r2SCAN gives B₁₀NiY₂ (space group Pbam, No. 55) a net moment of 0.00 μB/atom. r2SCAN+U, Reuss's bound at 300 K gives hexagonal FeInO3 (space group P63/mmc) a Reuss bulk modulus at 300 K by r2SCAN+U of 180.9 GPa. HSE06 predicts that LiNb₂O₅ (space group P-1, No. 2) (spin polarization neglected) has a volume of 11.2 Å³/atom. r2SCAN predicts that Ga3O3(AsO4) (space group R3m) has a density of 5.18 g/cm³, an energy above competing phases of 16 meV/atom and a cohesive energy of 4.68 eV/atom. r2SCAN+rVV10 predicts that Ag₂Te₃ (space group Fdd2, No. 43) has a ratio of the second-greatest to the greatest of the three principal plasma energies of 0.81, a share of sunlight that a flat surface absorbs of 43 %, a transmittance of daylight through a film 10 nm thick of 30 %, a plasmonic quality −ε1/ε2 at 633 nm of 0.31, a reflectance at 633 nm of 53 % and a contrast of the reflectance between polarisations at 633 nm of 40 points. HSE06 predicts that epsilon-InSe (space group P-6m2) has a calculated band gap of 1.15 eV. In experiments on it, the band gap is 1.31 eV (4 K, near-band-edge photoluminescence peak). r2SCAN predicts that Au₆Ge₃Sr₂ (space group P-62m, No. 189) has a volume of 21.8 Å³/atom. r2SCAN+rVV10 gives Fe₃Ge (space group Pm-3m, No. 221) a net moment of 1.94 μB/atom. In the lab, it shows a saturation moment per atom of 1.65 μB (cubic L1_2 (ε1), 0 K). Boltzmann equation in r2SCAN+U predicts that CaCuF₄ (space group I4/mcm, No. 140) (remark: without scattering by spins) has a ratio of the best direction's lattice thermal conductivity to the worst's at 300 K by the Boltzmann equation in r2SCAN+U of 1.08, a lattice thermal conductivity in its worst direction at 300 K by the Boltzmann equation in r2SCAN+U of 4.60 W/(m K) and a mean lattice thermal conductivity in r2SCAN+U at 300 K of 4.72 W/(m K). r2SCAN predicts that Sr2CaRh (space group Cmcm) has a product of λ and the phonons' mean square energy of 20.9 meV² and a logarithmic mean energy of the phonons that couple in r2SCAN, with any correction for spin-orbit coupling of 8.2 meV. HSE06, on the structure from r2SCAN+rVV10, of the electrons alone, at long wavelengths predicts that Ga₂Se₅ (space group C2/m, No. 12) has a birefringence in HSE06 of 1.212 and a refractive index in HSE06 of 2.965. HSE06 predicts that InO (space group I4/mmm) has a lattice thermal conductivity along a at 300 K by the Boltzmann equation in HSE06 of 23.94 W/(m K), a lattice thermal conductivity along b at 300 K by the Boltzmann equation in HSE06 of 23.94 W/(m K), a lattice thermal conductivity along c at 300 K by the Boltzmann equation in HSE06 of 20.25 W/(m K), a free path beyond which half of the heat is carried at 300 K by the Boltzmann equation in HSE06 of 117.8 nm, a mean lattice thermal conductivity with one isotope of each element at 300 K by the Boltzmann equation in HSE06 of 22.73 W/(m K) and a share of the heat-carrying phonons' scattering that is by four-phonon collisions at 300 K by the Boltzmann equation in HSE06 of 6.0 %. r2SCAN gives Ca₃N₃Sn (space group R-3, No. 148) an electronic permittivity by r2SCAN of 5.56. phonons alone in r2SCAN, at 300 K predicts that BaCu₂Rh (space group R3m, No. 160) has a mean free path of electrons at 300 K in r2SCAN, with any correction for spin-orbit coupling of 13.4 nm and a phonon-limited resistivity at 300 K of 12.32 μΩ cm. r2SCAN predicts that O₇TiV₂ (100) (space group Pa-3, No. 205) has an ionization energy of 8.82 eV. perturbation theory (r2SCAN) gives alpha-As2Te3 (space group C2/m) an electronic permittivity, as AMSET was given it of 29.5.